According to PBEsol+DMFT at 600 K with a fixed double counting, paramagnetic, Ti3Cr2PdGe3 in Amm2 (double counting: fixed, kelvin: 600) has a DMFT bandgap E_g in the PM phase of 0.0 eV, a DMFT mass enhancement of 1.70, a γ_DMFT per f.u. of 30.7 mJ/(mol K²), a long-lived local magnetic moment (DMFT) of 1.00 μB and an equal-time local moment from DMFT of 2.33 μB.

According to r²SCAN+rVV10, the (0001) surface of Na2HgSn in P63/mmc has a surface energy σ of 0.3 J m-2.

According to r²SCAN+rVV10, LaTiAs2 in R-3m (remark: the magnetic order is undecided) has a max. atomic moment of 0.31 μB, a μ_0M of 0.00 T, an absolute spin polarisation at the Fermi level of 0.00 % and an E(lowest non-FM order) − E(FM) of -3 meV per magnetic atom.

According to HSE06 with spin-orbit coupling, BiInS2 in P21/m has a HSE06 band gap reduction due to spin-orbit coupling of 0.00 eV.

At the HSE06 fit to orders, Monte Carlo level, Bi2NiMnO6 in R3 shows a Curie point from an HSE06 fit to magnetic orderings of 136 K. As measured, Bi2NiMnO6 (distorted double perovskite) has a Curie temperature of 140 K (synthesised at 6 GPa).

At the r²SCAN+rVV10 level, MnAuNbS4 in P-3m1 shows a formation energy from the elements of -0.9 eV per atom.

According to r²SCAN+rVV10, RbPbCl3 in I4mm has a calculated E_g^dir of 3.50 eV.

According to r2SCAN meta-GGA, NiMo2N3 in P63/mmc has a max. atomic moment of 1.22 μB, a μ_0M of 0.00 T, an absolute spin polarisation at the Fermi level of 0.00 % and an E(lowest non-FM order) − E(FM) of -50 meV per magnetic atom.

At the r2SCAN meta-GGA level, a (111) slab of Cu2NbSbO6 in C2/m (remark: may be polar) shows a surface energy σ of 0.8 J m-2.

At the r²SCAN+rVV10 level, defect chalcopyrite ZnGa2Se4 shows a volumetric mass density of 5.21 g/cm³, an energy relative to competing phases of -28 meV/atom and an E_coh per atom of 3.41 eV per atom. Measurements on ZnGa2Se4 (I-4) find a density of 5.21 g/cm³ (defect chalcopyrite, structure type marked uncertain).

According to r²SCAN+U, FeF3 in P63/mmc has a max. atomic moment of 4.06 μB, a μ_0M of 0.00 T and an E(lowest non-FM order) − E(FM) of -182 meV per magnetic atom. As measured, FeF3 (Fd-3m) has an ordered moment of 3.32 μB (for Fe, by neutron scattering). As measured, FeF3 (R-3c) has a saturation magnetisation of 0.004 T (300 K, weak ferromagnetic moment).

According to r2SCAN meta-GGA, Bi2O3 in P-3m1 has a magnetization M of 0.0 Bohr magnetons per atom.

At the r²SCAN+rVV10 level, PtSnO in P-1 shows a volumetric mass density of 12.10 g/cm³, an energy relative to competing phases of 106 meV/atom, an E_coh per atom of 5.26 eV per atom and a DOS at the Fermi level of 0.22 per eV per atom.

At the r²SCAN+rVV10 level, FeSc2TaS6 in R3 shows a magnetization M of 0.3 Bohr magnetons per atom.

According to r2SCAN meta-GGA, MnAuSi2 in Pmmn has a max. atomic moment of 1.84 μB, a μ_0M of 0.00 T, an absolute spin polarisation at the Fermi level of 0.00 % and an E(lowest non-FM order) − E(FM) of -16 meV per magnetic atom.

At the r2SCAN meta-GGA level, InAlO in P21/m shows a volumetric mass density of 5.34 g/cm³, an energy relative to competing phases of 73 meV/atom, an E_coh per atom of 4.71 eV per atom and a DOS at the Fermi level of 0.19 per eV per atom.

At the r2SCAN meta-GGA level, YMnCoSi2 in P4/nmm shows a volumetric mass density of 5.54 g/cm³, an energy relative to competing phases of -2 meV/atom, an E_coh per atom of 4.98 eV per atom and a DOS at the Fermi level of 0.27 per eV per atom.

At the r2SCAN meta-GGA level, CoN2 in Pa-3 shows a shear modulus μ of 147 GPa and a Young's modulus E of 372 GPa.

At the r2SCAN meta-GGA level, GeNbO4 in Pna21 (non-spin-polarized) shows a volumetric mass density of 5.38 g/cm³ and an E_coh per atom of 5.91 eV per atom.

According to r²SCAN+rVV10, NbCo2As3 in C2/m has a volume per atom of 15 Å3/atom.

According to r2SCAN meta-GGA, AuCrS2 in P63/mmc has a shear modulus μ of 33 GPa and a Young's modulus E of 87 GPa.

At the r2SCAN meta-GGA level, Hf2GaN in P63/mmc shows a volumetric mass density of 11.90 g/cm³, an E_coh per atom of 6.30 eV per atom and a DOS at the Fermi level of 0.287 per eV per atom.

According to r²SCAN+U, CrMoF7 in P-1 has a magnetization M of 0.0 Bohr magnetons per atom.

According to r2SCAN meta-GGA, a (013) slab of MnTh2N3 in Immm has a work function Φ of 3.1 eV.

At the r²SCAN+rVV10 level, Cr2RuS5 in P-1 shows a max. atomic moment of 2.61 μB, a μ_0M of 0.00 T, an absolute spin polarisation at the Fermi level of 0.00 % and an E(lowest non-FM order) − E(FM) of -97 meV per magnetic atom.

According to HSE06 hybrid DFT, NiTh2SnF4 in R3m has a magnetization M of 0.0 Bohr magnetons per atom.

At the r2SCAN meta-GGA level, Ba2Bi2OSe4 in P21/m shows a volume per atom of 31 Å3/atom.

According to r2SCAN meta-GGA, Al2CN in R-3m has a volume per atom of 10 Å3/atom.

At the r²SCAN+rVV10 level, Sb2Se3 in C2/m shows a B_0 of 28 GPa. Measurements on Sb2Se3 (Pnma) find a bulk modulus of 32.7 GPa (powder, pressure-volume equation of state).

At the r2SCAN meta-GGA level, Heusler ScCo2Sn shows a formation energy from the elements of -0.4 eV per atom.

At the r2SCAN meta-GGA level, CaAlSn5 in P4/mmm shows a volume per atom of 27 Å3/atom.

According to r²SCAN+rVV10, La4Sb3 in I-43d has a volume per atom of 32 Å3/atom. As measured, it has a volume of 31.89 Å³/atom (diffraction).